DFT results

compound  space group  case  theory  remark  result  measured
GeNi₆Zn₂  -  slab cut parallel to the (101̄0) plane, approximately 12 Å thick, indexed in the unit cell of the ordered structure  HISS  -  theoretical bandgap energy 0.00 eV  -
Chevrel-phase AgMo₆Se₈  -  neutral point defect Ag_Se (next to 1 Ag and 3 Mo), supercell of 30 atoms  DFT-r2SCAN  -  mean density of states in a window of roughly ±0.4 eV centred on EF 0.552 states/eV per atom  -
kesterite-type copper zinc tin selenide  -  point defect Sb_Cu (site 1 of 2), substitution level 1/8  DFT (LDA)  doubtful: it includes the strain energy of another functional's geometry  ΔE_sub 1.91 eV  -
Rh₃Sn₄  No. 166  -  DFT-r2SCAN  -  mean density of states in a window of roughly ±0.2 eV centred on EF 0.413 states/eV per atom  -
Nb₃S₄  No. 176  point defect F_S (6-fold site), substitution level 1/16  TM  doubtful: it includes the strain energy of another functional's geometry  ΔE_sub -0.43 eV  -
CsRbIn2Br4  C2  -  LAK  -  directionally averaged hole effective mass (harmonic mean) 0.718 m_0  -
Ga4Al2N3P3  P2  Si substituting for P (next to 4 Ga), 1 in 6  OFR2  -  ΔE_sub 2.05 eV  -
Cd₂SeTe₂Zn  No. 8  point defect P_Se, substitution level 1/6  DFT-HSE06  doubtful: it includes the strain energy of another functional's geometry  ΔE_sub 2.38 eV  -
CrCs₂H₆Mg  No. 164  -  LAK  -  E_form -0.28 eV atom⁻¹  -
Cd2Si2As3P  C2  -  GW (G0W0 from r2SCAN)  -  theoretical bandgap energy 1.76 eV  -
Ta3NbCr3  P-6m2  -  DFT-r2SCAN  -  atomic volume 15.4 Å³/atom  -
lithium niobate-type magnesium titanium trioxide  -  point defect W_Ti, substitution level 1/8  DFT-r2SCAN  -  reflectivity R(λ = 589 nm) 13.13 %; refractive index at a wavelength of 589 nm 2.137; 589 nm extinction coefficient 0.000; refractive index at a wavelength of 193 nm 1.923; 193 nm extinction coefficient 0.716  -
CaF₆Mn  No. 12  -  HSEsol  -  maximum site-projected spin moment 2.639 μ_B  -
rh-indium sesquioxide  -  point defect Au_In, substitution level 1/12  AM05  -  net spin magnetic moment per cell 1.96 μ_B; maximum site-projected spin moment 0.785 μ_B  -
MgSe₃Y₂  No. 139  -  PET-OMat-S (machine-learned potential)  -  compression modulus 68 GPa  -
Pd6B  C2/c  neutral B interstitial, 42-atom cell  DFT-PBEsol  doubtful  mean density of states in a window of roughly ±0.4 eV centred on EF 0.799 states/eV per atom  -
Co2PdPtNi8  C2/m  -  EAM (force field)  -  vt (polycrystal) 2.554 km s⁻¹; ΘD (elastic) 378.4 K  -
Al₅Pd₆(001) surface  No. 71  thickness t = 12.9 Å  v2-sregTM  -  mean density of states in a window of roughly ±0.2 eV centred on EF 0.390 states/eV per atom  -
Zr4C2SbS  P-6m2  neutral S vacancy, 32-atom cell, from the pure elements  DFT-HSE06  doubtful: it includes the strain energy of another functional's geometry  ΔEf 4.44 eV  -
MoTaW₅  No. 42  -  DFT-PBEsol  -  mean density of states in a window of roughly ±0.2 eV centred on EF 0.413 states/eV per atom; isotropic shear modulus μ (Hill approximation) 133.4 GPa; E_VRH 348.6 GPa; Poisson's ratio (Voigt–Reuss–Hill average) 0.306; speed of sound (longitudinal, polycrystalline) 5.167 km s⁻¹; vt (polycrystal) 2.731 km s⁻¹  -
Co₃Cu₆Ni₄Rh  No. 6  -  DFT-PBEsol  -  atomic volume 11.1 Å³/atom  -
SSeTeZn₃  No. 9  -  vdW-DF-cx  doubtful: it includes the strain energy of another functional's geometry  Zn₃SSe₂–Zn₃STe₂ mixing energy (Cc endmembers as reference) 7.611 meV atom⁻¹  -
F₆FrMnRb  No. 216  -  DFT-PBEsol  -  isotropic shear modulus μ (Hill approximation) 6.36 GPa; E_VRH 16.99 GPa; single-crystal elastic constant C11 26.59 GPa; single-crystal elastic constant C12 12.70 GPa; single-crystal elastic constant C44 5.99 GPa; maximum site-projected spin moment 2.488 μ_B  -
C₂Ti₂W  No. 160  point defect Mo_W, 14.3% Mo doping  DFT-HSE06  -  mean density of states in a window of roughly ±0.4 eV centred on EF 0.186 states/eV per atom  -
CN₂Nb₃(101̄0) surface  No. 189  thickness t = 13.3 Å  N12  doubtful: it includes the strain energy of another functional's geometry  surface energy γ 2.79 J m-2  -
orthorhombic Sb2Se3  Pnma  sheet, 2 layers  HSE06@PBE  -  theoretical smallest valence-to-conduction band gap at the same k-point 1.375 eV  bulk Sb2Se3 (orthorhombic, Pnma): smallest direct gap = 1.17 eV (298 K)
Au₅Ba₂Pt₅  No. 47  point defect Sr_Ba (next to 6 Au and 12 Pt), substitution level 1/4  r2SCAN+SOC  -  mean density of states in a window of roughly ±0.4 eV centred on EF 0.460 states/eV per atom  -
fergusonite lanthanum orthoniobate  No. 15  -  DFT-HSE06  -  theoretical maximum gap around the Fermi energy 5.699 eV; theoretical energy of the lowest unoccupied state relative to the highest occupied state 5.699 eV  band gap = 4.35 eV (monoclinic fergusonite, powder, UV-vis diffuse reflectance)
CoIr₃Ti₂  No. 31  -  DFT-PBEsol  -  density 14.76 g/cc; mean NN distance 2.585 Å; lattice parameter along the a axis 3.821 Å; cell parameter along the b axis 5.264 Å; unit-cell edge length c 8.180 Å; average nearest-neighbor distance around Ir (CN = 12) 2.688 Å  -
Rh2Ag2Cu10TaAl  Fmm2  -  PET-OMAD-S (machine-learned potential)  -  E_form 0.05 eV atom⁻¹  -
N₄YZr₃  No. 221  neutral point defect Cᵢ, 32-atom cell, μi = μi(pure element)  MACE-MPA-0 (machine-learned potential)  -  ΔEf 3.64 eV  -
Ga₅RuSc  No. 123  neutral point defect Oᵢ, 28-atom cell, μi = μi(pure element)  DFT-r2SCAN  -  ΔEf -2.42 eV  -